DFT results

ZrTa3Ir4Si4 [Pm], neutral vacant Ir site (Va(Ir)) (site 3 of 4), 24-atom supercell | r2SCAN | electronic density of states near the Fermi level (within about 0.4 eV): 0.403 states/eV per atom
InGa3Al2N6 [P31m] | N12-SX | electron effective mass: 0.26 m₀
WMnPd14 [P4/mmm], neutral vacant Pd site (Va(Pd)) (site 3 of 5), 32-atom supercell | r2SCAN | electronic density of states near the Fermi level (within about 0.4 eV): 0.985 states/eV per atom | spin polarisation in the vicinity of the Fermi level: -3.89 % | total magnetization of the cell: 9.358 μ_B | largest local spin magnetic moment μ_spin: 4.261 μ_B
YScSe2O6F2 [Pm] | HSE06+BSE | electron–hole binding energy of the lowest direct excitonic state: 1.260 eV | E_X (lowest bright state): 4.085 eV | n_BSE(589 nm): 1.917
CuCNS [P63mc] | optB88-vdW | theoretical largest energy gap near the Fermi level: 2.048 eV | theoretical HOMO-LUMO gap: 2.048 eV [lab value: band gap = 3.6 eV]
Al2BAs3 [I-4m2], (1 0 0) facet, 7.5-Å-thick slab | HSE06 | ionization potential: 5.25 eV
Nb5Mn4Ru [P4/mmm] | r2SCAN (remark: without LO-TO splitting) | maximum zone-center phonon frequency (no LO-TO splitting): 286 1/cm
IrCo8Ni3 [P3m1] | PBEsol | electronic density of states near the Fermi level (within about 0.4 eV): 1.095 states/eV per atom | spin polarisation in the vicinity of the Fermi level: -46.20 % | largest local spin magnetic moment μ_spin: 1.698 μ_B
BeAg2SnTe4 [I-4] | PET-OMat-S (machine-learned potential) | formation energy: -0.21 eV per atom
VWIr2 [Imma] | HSE06 (remark: doubtful: the cell and its end members may not have kept one structure) | alloy formation enthalpy from the Cmmm parent compounds VIr and WIr: 24.16 meV/atom
PtRh3Ni2Al6 [I4mm] | SevenNet-0 (machine-learned potential) | formation energy: -0.93 eV per atom
ScNbGe, (001) film, about 7 Å thick (on the ordered crystal's own axes), with As for the outermost Sc | PBEsol | WF: 4.43 eV